Computed values

1. lutetium scandium rhodium carbide LuSc2RhC4 [C2/m]: r2SCAN mean atomic volume 12.0 Å³ per atom
2. lithium iron niobium oxide LiFe2NbO6 [Fdd2]: r²SCAN+U mean atomic volume 10.9 Å³ per atom
3. rubidium nickel antimonide Rb2NiSb2 [Cmcm]: r2SCAN mean atomic volume 34.4 Å³ per atom
4. intermetallic CsK2Bi [F-43m]: r²SCAN+rVV10 mean atomic volume 43.6 Å³ per atom
5. NiO(OH) (nickel(III) oxyhydroxide) [Cm]: r²SCAN+U mean atomic volume 8.2 Å³ per atom
6. Lu(OH)Cl2 [P21/m]: r²SCAN+D4 mean atomic volume 16.8 Å³ per atom
7. KCaF3 (potassium calcium trifluoride) [P4/mmm]: r2SCAN mean atomic volume 15.9 Å³ per atom
8. sodium copper sulfide Na2Cu5S5 [P63/mmc]: r2SCAN mean atomic volume 17.2 Å³ per atom
9. calcium europium nitride Ca2EuN2 [P-3m1]: r2SCAN mean atomic volume 17.9 Å³ per atom
10. Rb5IO6 [Cm]: r2SCAN mean atomic volume 19.6 Å³ per atom
11. calcium cadmium selenide CaCdSe2 [R-3m]: r²SCANh mean atomic volume 24.5 Å³ per atom
12. 3R-calcium disilicide [R-3m]: r²SCAN+rVV10 mean atomic volume 22.2 Å³ per atom; vs observed: CaSi2 (P-3m1): volume 22.25 Å³/atom (diffraction)